Compound & Space group & Case & measured & Functional & Remark & Result \\
\hline
BaTiPb2O6 & P4mm & - & - & SevenNet-l3i5 (machine-learned potential) & - & atomic volume 15.5 Å³ per atom \\
Se1 Te1 W1 & C2/m & - & - & vdW-DF-cx & - & atomic volume 23.5 Å³ per atom \\
WC-type NbN & - & - & volume = 10.44 Å³/atom (diffraction) & AM05 & - & atomic volume 10.6 Å³ per atom \\
Y-Ta-Al compound YTa3Al8 & R3m & with the lattice vectors of YZr3Al8 & - & r²SCAN+SOC & - & DOS within ~0.4 eV of E_F 0.485 states/eV per atom \\
Rb2TiCl4Br2 & I4/mmm & +2.4% biaxial strain in the (001) plane & - & HSE & - & calculated bandgap energy 3.07 eV \\
La-In compound La3In2 & Immm & (010)-plane biaxial strain: -1.2% & - & GGA-PBEsol & - & atomic volume 30.1 Å³ per atom \\
O1 Pd1 Rb2 Se1 & Imm2 & sheared by +1.8% between the [010] and [001] axes & - & GGA-PBEsol & - & strain energy E_s 0.145 meV per atom; tangential stress 0.111 GPa \\
Sn2ZrS3Te3 & P3m1 & - & - & rVV10 & without LO-TO splitting & maximum zone-center phonon frequency (no LO-TO splitting) 289 1/cm \\
magnesium copper silicide (MgCuSi) & P4/nmm & - & - & OFR2 & - & ΔE_f -0.15 eV/atom \\
ordered Sn0.4Si0.6 & Cm & - & - & vdW-DF-cx & doubtful & DOS within ~0.2 eV of E_F 0.053 states/eV per atom \\
V-W compound V3W5 & Im-3m & - & - & PET-OMat-S (machine-learned potential) & - & lowest optical-branch frequency at the BZ center (negative for an imaginary mode) 142.1 1/cm \\
Ta2Nb & I4/mmm & - & - & PET-OMAD-S (machine-learned potential) & - & bulk elastic modulus 165 GPa \\